DFT results

[HSE06+D3] NbSe2Cl2 in C2/m: calculated energy gap = 1.33 eV
[DFT (r2SCAN)] YSnGe in Cmcm: net magnetic moment μ = 0.00 μ_B/atom
[a learned potential, harmonic, on a structure that the potential relaxed and DFT didn't] Ni6Si2B in P-62m: wavenumber of the lowest-lying q = 0 optical phonon computed with an ML potential (negative for an unstable mode) = 158 cm⁻¹, MLIP highest zone-center phonon frequency without the non-analytical correction = 584 cm⁻¹, lowest cell-doubling zone-boundary phonon frequency (MLIP, imaginary modes shown as negative) = 20 cm⁻¹, frequency of the most unstable phonon mode with a machine-learned interatomic potential (negative, or 0 if all modes are stable) = 0 cm⁻¹, highest phonon wavenumber calculated with a machine-learning force field = 647 cm⁻¹, mean phonon frequency ⟨ω⟩ (MLIP) = 259 cm⁻¹
[hybrid DFT (HSE06)] 1:1:1 H/I/OH-terminated Si(111) surface (ε = −2%): ionisation potential = 5.22 eV, vacuum level relative to the conduction band minimum = 4.32 eV
[DFT (r2SCAN)] semi-Heusler copper manganese antimonide: largest atomic magnetic moment = 4.20 μ_B, μ0M = 0.00 T, absolute spin polarisation at the Fermi level = 0.0 %, magnetic energy difference ΔE = E_other − EFM (lowest-energy other order) = -46 meV per magnetic atom [measured: ordered moment = 3.95 μB (cubic half-Heusler, for Mn)]
[PBEsol] HfO2: monoclinic HfO2 with 3 H added, in charge state +1, structure 8c69bd: energy relative to the starting structure = -0.69 eV
[vdW-DF3-opt2] MgAl2Te4 in P3m1: average volume per atom = 30.9 A^3/atom
[r2SCAN+rVV10] layered alpha-lithium metaaluminate: ρ = 3.45 g/cc, formation energy with respect to competing phases = -89 meV/atom, cohesion energy = 5.78 eV/atom [measured: density = 3.401 g/cm³ (α)]
[r2SCAN+rVV10] Hf5Pt4Bi in Pmmn: average volume per atom = 20.2 A^3/atom
[r2SCAN+rVV10] Sr2Pb2Ti3O10 in Fmm2: ρ = 6.80 g/cc, formation energy with respect to competing phases = 31 meV/atom, cohesion energy = 6.10 eV/atom
[r2SCAN+U, scaled to measurement] Ac2ZnGeO6 in Fm-3m: Mn²⁺ luminescence energy from r2SCAN+U = 1.77 eV
[HSE (25% exact exchange in Si, 33% in Ge) defect energies in mass action] 10^19.9 cm⁻³ Al-doped Si after growth at 1200 °C in 10^−3.5 bar of hydrogen followed by an anneal at 400 °C: log10 of the free hole concentration p in cm⁻³ = 19.90, log10 of the solid solubility limit in atoms/cm³ = 19.73, dopant chemical potential relative to saturation = 0.0903 eV